Simulation summary

At the PBEsol level, orthorhombic HfTa (No. 65) shows a cell parameter a of 3.351 Å, a lattice parameter b of 4.763 Å, a unit cell dimension c of 4.809 Å, a ρ_calc of 15.55 g/cm^3 and a mean nearest-neighbor separation of 2.912 Å.
At the LDA level, tetragonal ordered Si0.5Ge0.25Sn0.25 (No. 115) shows a cell parameter a of 4.047 Å, a unit cell dimension c of 5.749 Å, a ρ_calc of 4.364 g/cm^3, a mean nearest-neighbor separation of 2.453 Å, a shortest Sn–neighbor distance in the first coordination shell of 2.546 Å and a longest Sn–X distance (X = first-shell neighbor) of 2.546 Å.
According to PBE, HoCo12B6 (R-3m) has a cell parameter a of 9.374 Å and a unit cell dimension c of 7.390 Å. In experiments on it, a = 9.449 Å (SrNi12B6 type, 298 K).
At the r²SCAN level, rhombohedral Mo6SbS8 (No. 148) (biaxially strained by +3% in the (0001) plane) shows a cell parameter a of 9.528 Å, a unit cell dimension c of 11.08 Å, a ρ_calc of 5.457 g/cm^3, a mean nearest-neighbor separation of 2.432 Å, a shortest S–neighbor distance in the first coordination shell of 2.398 Å and a longest S–X distance (X = first-shell neighbor) of 2.609 Å.
At the PBE level, rhombohedral AgCu7O4 (No. 166) shows a cell parameter a of 6.116 Å, a unit cell dimension c of 15.38 Å, a ρ_calc of 6.165 g/cm^3 and a mean nearest-neighbor separation of 1.880 Å.
According to PBE, orthorhombic V3GeTe5Se (No. 42) has a cell parameter a of 13.29 Å, a lattice parameter b of 13.36 Å, a unit cell dimension c of 9.428 Å, a ρ_calc of 7.476 g/cm^3, a mean nearest-neighbor separation of 2.723 Å and a shortest Ge–neighbor distance in the first coordination shell of 2.758 Å.
According to PBE, cubic Y6PtNi12Al4 (No. 229) has a cell parameter a of 9.028 Å.
According to PBE, S (Pbam) (remark: doubtful) has a cell parameter a of 4.734 Å.
According to PBEsol, orthorhombic HfVO4 (No. 65) has a cell parameter a of 6.527 Å, a lattice parameter b of 6.589 Å, a unit cell dimension c of 3.081 Å, a ρ_calc of 7.356 g/cm^3, a mean nearest-neighbor separation of 1.951 Å and a shortest V–neighbor distance in the first coordination shell of 1.911 Å.
At the PBE level, orthorhombic tridymite (SiO2) (No. 20) shows a cell parameter a of 5.042 Å, a lattice parameter b of 8.898 Å, a unit cell dimension c of 8.397 Å, a ρ_calc of 2.119 g/cm^3 and a mean nearest-neighbor separation of 1.620 Å. When it is measured, a = 5.034, b = 8.755, c = 8.212 Å (diffraction, on the paper's own axes) and the density is 2.26 g/cm³ (α-tridymite).
According to PBE, tetragonal LaTiO2S (No. 123) (under 8 GPa pressure) has a cell parameter a of 3.946 Å, a unit cell dimension c of 4.664 Å, a ρ_calc of 5.737 g/cm^3, a mean nearest-neighbor separation of 2.208 Å, a shortest La–neighbor distance in the first coordination shell of 2.790 Å and a longest La–X distance (X = first-shell neighbor) of 3.054 Å.
At the PBEsol level, rhombohedral AuSbO2 (No. 166) (under 5 GPa pressure) shows a cell parameter a of 3.511 Å, a unit cell dimension c of 18.28 Å, a ρ_calc of 8.952 g/cm^3, a mean nearest-neighbor separation of 2.066 Å, a shortest O–neighbor distance in the first coordination shell of 1.993 Å and a longest O–X distance (X = first-shell neighbor) of 1.993 Å.